Calculated properties

compound	space group	system	method	remark	result	measured
Re3Mn3In2C2	P4mm	(110) biaxial strain, ε = +1%	DFT-PBEsol	not the ground state	a 4.037 angstrom; unit-cell edge length c 8.074 angstrom; mass density 12.33 g/cm3; average nearest-neighbour interatomic distance 2.151 angstrom; minimum first-shell coordination distance d_min of Mn 1.902 angstrom; distance from Mn to its farthest first-shell neighbor 2.019 angstrom	-
WMoS2Se2	P3m1	uniaxial strain ε = +2% along [11-20]	PBE+D3(BJ)	-	a 3.220 angstrom; unit-cell edge length c 12.37 angstrom; mass density 7.418 g/cm3; average nearest-neighbour interatomic distance 2.443 angstrom; minimum first-shell coordination distance d_min of S 2.399 angstrom; distance from S to its farthest first-shell neighbor 2.422 angstrom	-
GaAl3PAs3	R3m	-1% biaxial strain in the (0001) plane	DFT-PBE	-	a 3.975 angstrom; unit-cell edge length c 39.52 angstrom; mass density 3.743 g/cm3; average nearest-neighbour interatomic distance 2.432 angstrom; minimum first-shell coordination distance d_min of Al 2.388 angstrom; distance from Al to its farthest first-shell neighbor 2.479 angstrom	-
InAl3P2As2	Pm	-	DFT-PBE	-	a 7.003 angstrom; cell parameter along the b axis 4.045 angstrom; unit-cell edge length c 7.023 angstrom; mass density 3.605 g/cm3; average nearest-neighbour interatomic distance 2.447 angstrom; angle β between the conventional lattice vectors a and c 109.4 °	-
Cr4V2Si5	Ibam	-	DFT-PBE	-	a 7.361 angstrom; cell parameter along the b axis 15.53 angstrom; unit-cell edge length c 4.736 angstrom	-
Ba2YCu3O8	P4/mmm	(001) biaxial strain, ε = -3%	DFT-r2SCAN	-	a 3.764 angstrom; unit-cell edge length c 11.70 angstrom; mass density 6.834 g/cm3; average nearest-neighbour interatomic distance 2.059 angstrom; minimum first-shell coordination distance d_min of O 1.882 angstrom; distance from O to its farthest first-shell neighbor 2.058 angstrom	-
CsCu2Cl3	Cmcm	(001) biaxial strain, ε = +0.8%	DFT-r2SCAN	-	a 9.888 angstrom; cell parameter along the b axis 12.31 angstrom; unit-cell edge length c 5.228 angstrom; mass density 3.825 g/cm3; average nearest-neighbour interatomic distance 2.512 angstrom; minimum first-shell coordination distance d_min of Cs 3.512 angstrom	CsCu2Cl3 (Cmcm): a = 9.49, b = 11.88, c = 5.61 Å (diffraction, on the paper's own axes)
Sc2AlIn3N6	P1	(010) biaxial strain, ε = -0.75%	DFT-PBE	-	a 5.974 angstrom; cell parameter along the b axis 6.046 angstrom; unit-cell edge length c 6.478 angstrom; mass density 5.228 g/cm3; average nearest-neighbour interatomic distance 2.032 angstrom; minimum first-shell coordination distance d_min of In 2.137 angstrom	-
W4S5Te3	Cm	(100) biaxial strain, ε = -3.6%	PBE+D3(BJ)	-	a 26.87 angstrom; cell parameter along the b axis 3.162 angstrom; unit-cell edge length c 5.415 angstrom; mass density 9.344 g/cm3; average nearest-neighbour interatomic distance 2.464 angstrom; minimum first-shell coordination distance d_min of W 2.372 angstrom	-
Sn3SiO8	R-3	+0.5% biaxial strain in the (0001) plane	DFT-PBEsol	-	a 6.942 angstrom; unit-cell edge length c 8.795 angstrom; mass density 6.951 g/cm3; average nearest-neighbour interatomic distance 1.912 angstrom; minimum first-shell coordination distance d_min of Si 1.839 angstrom; distance from Si to its farthest first-shell neighbor 1.839 angstrom	-
Ga5Al3Se8	P3m1	-	PBE+D3(BJ)	-	a 3.756 angstrom; unit-cell edge length c 32.03 angstrom; mass density 4.504 g/cm3; average nearest-neighbour interatomic distance 2.464 angstrom	-
Ba4V6MoO16	Fmm2	-	PBE+U	-	a 14.62 angstrom; cell parameter along the b axis 14.62 angstrom; unit-cell edge length c 10.33 angstrom	-
Ga4Al2Sb2PN3	Pm	-	DFT-PBEsol	-	a 6.995 angstrom; cell parameter along the b axis 3.335 angstrom; unit-cell edge length c 9.370 angstrom; mass density 4.940 g/cm3; average nearest-neighbour interatomic distance 2.080 angstrom; angle β between the conventional lattice vectors a and c 92.92 °	-
Pt2Ni2GeSi3	Pm	(010) biaxial strain, ε = +1%	DFT-PBE	-	a 5.471 angstrom; cell parameter along the b axis 3.488 angstrom; unit-cell edge length c 6.000 angstrom; mass density 9.636 g/cm3; average nearest-neighbour interatomic distance 2.359 angstrom; minimum first-shell coordination distance d_min of Si 2.285 angstrom	-
TaPt3S2Se6	Pm	(010) biaxial strain, ε = +1%	PBE+D3(BJ)	-	a 8.311 angstrom; cell parameter along the b axis 3.597 angstrom; unit-cell edge length c 8.343 angstrom; mass density 8.765 g/cm3; average nearest-neighbour interatomic distance 2.460 angstrom; minimum first-shell coordination distance d_min of Se 2.477 angstrom	-
CuBiSeTe	R3m	-	DFT-PBEsol	-	a 4.611 angstrom; unit-cell edge length c 19.55 angstrom; mass density 6.629 g/cm3; average nearest-neighbour interatomic distance 2.592 angstrom	-
Hf8C3N3	C2/m	(001) biaxial strain, ε = +1%	DFT-r2SCAN	-	a 10.36 angstrom; cell parameter along the b axis 4.605 angstrom; unit-cell edge length c 9.063 angstrom; mass density 12.95 g/cm3; average nearest-neighbour interatomic distance 2.236 angstrom; minimum first-shell coordination distance d_min of Hf 2.197 angstrom	-
Hf6TaNbC8	C2/m	-1.5% biaxial strain in the (001) plane	DFT-r2SCAN	-	a 20.98 angstrom; cell parameter along the b axis 3.196 angstrom; unit-cell edge length c 5.661 angstrom; mass density 12.65 g/cm3; average nearest-neighbour interatomic distance 2.262 angstrom; minimum first-shell coordination distance d_min of Hf 2.272 angstrom	-
YCoB4	Pbam	-	DFT-PBE	-	a 5.892 angstrom; cell parameter along the b axis 11.41 angstrom; unit-cell edge length c 3.379 angstrom	-
GeSi2C2Sn	Cm	-	DFT-r2SCAN	-	a 11.43 angstrom; cell parameter along the b axis 3.481 angstrom; unit-cell edge length c 5.037 angstrom; mass density 4.946 g/cm3; average nearest-neighbour interatomic distance 2.021 angstrom; angle β between the conventional lattice vectors a and c 114.6 °	-
InGaPSb	Pmm2	-	DFT-PBE	-	a 4.253 angstrom; cell parameter along the b axis 4.316 angstrom; unit-cell edge length c 6.124 angstrom; mass density 4.982 g/cm3; average nearest-neighbour interatomic distance 2.559 angstrom; minimum first-shell coordination distance d_min of Sb 2.658 angstrom	-
Pd2TeSeS2	P21	at p = 4 GPa	rVV10	-	a 6.222 angstrom; cell parameter along the b axis 6.144 angstrom; unit-cell edge length c 6.272 angstrom; mass density 6.697 g/cm3; average nearest-neighbour interatomic distance 2.421 angstrom; minimum first-shell coordination distance d_min of S 2.280 angstrom	-
Hg2SSe	R-3m	-	DFT-PBEsol	-	a 3.938 angstrom; unit-cell edge length c 19.38 angstrom; mass density 9.803 g/cm3; average nearest-neighbour interatomic distance 2.771 angstrom	-
Pb2HfTiO6	I4/m	-	DFT-PBE	-	a 5.710 angstrom; unit-cell edge length c 8.159 angstrom; mass density 9.199 g/cm3; average nearest-neighbour interatomic distance 2.137 angstrom	-